Simulation summary

r2SCAN+U predicts that Fe5O8Si in R3m has a bulk elastic modulus of 184 GPa. r2SCAN gives CuO2Ti4 in Cmcm a bulk elastic modulus of 193 GPa. Measurements on HgGa2S4 (I-4) find a bulk modulus of 48.1 GPa (defect chalcopyrite, powder, high-pressure experiment). r2SCAN+rVV10 predicts that defect chalcopyrite mercury thiogallate has a bulk elastic modulus of 46 GPa. Experiment gives MgSiO3 (P21/c) a bulk modulus of 111 GPa (clinoenstatite P21/c). r2SCAN predicts that clinoenstatite (MgSiO3) in P21/c has a bulk elastic modulus of 116 GPa. PBEsol predicts that CTaV in P3m1 has a bulk elastic modulus of 248 GPa. r2SCAN+rVV10 predicts that Ba2F2O2 in C2/m has a bulk elastic modulus of 71 GPa. r2SCAN predicts that kurgantaite SrCaB5O9Cl·H2O has a bulk elastic modulus of 85 GPa. r2SCAN predicts that CaGe4Mn4Y in P4/mmm has a bulk elastic modulus of 74 GPa. r2SCAN gives Mn6N2NiPd in P4/mmm a bulk elastic modulus of 137 GPa. In the lab, YCrO3 (Pnma) shows a bulk modulus of 208.4 GPa. r2SCAN gives YCrO3 (yttrium chromite) in Pnma a bulk elastic modulus of 208 GPa. r2SCAN predicts that Fe4Ga11Mn9 in Cmmm has a bulk elastic modulus of 98 GPa. r2SCAN+U predicts that SrV4O9 in P4/n has a bulk elastic modulus of 55 GPa.